DFT results

| formula | space group | method | remark | atomic volume [Å^3/atom] | measured |
|---|---|---|---|---|---|
| intermetallic W₆CoNi₃Al₆ | P6̄, #174 | r2SCAN | - | 14.4 | - |
| Y2O | Fddd | SevenNet-0 (machine-learned potential) | - | 20.2 | - |
| SrMg2Rh | Cmcm | PET-OMAD-S (machine-learned potential) | - | 23.7 | - |
| intermetallic Zr₈Ga₃Co | P422, #89 | TM | - | 19.6 | - |
| La₆Mn₂InGaS₁₄ | P3, #143 | r2SCAN | not the ground state | 23.6 | - |
| tungsten molybdenum nitride (W₃MoN₄) | Pmn2₁, #31 | PET-OMat-S (machine-learned potential) | - | 10.3 | - |
| cadmium zinc sulfide (CdZn₂S₃) | Cmc2₁, #36 | MACE-MPA-0 (machine-learned potential) | - | 22.0 | - |
| intermetallic Sr₅Ca | P6̄2m, #189 | HISS | - | 56.1 | - |
| AgCu5 | Amm2 | EAM (force field) | - | 12.9 | - |
| iridium ruthenium oxide (IrRu₃O₈) | Immm, #71 | r2SCAN | - | 10.4 | - |
| Al | R3̄m, #166 | PET-OMat-S (machine-learned potential) | - | 16.5 | Al (Fm-3m): volume 16.41 Å³/atom (diffraction) |
| Sr3PtAl2InSn2 | Amm2 | r2SCAN | - | 26.1 | - |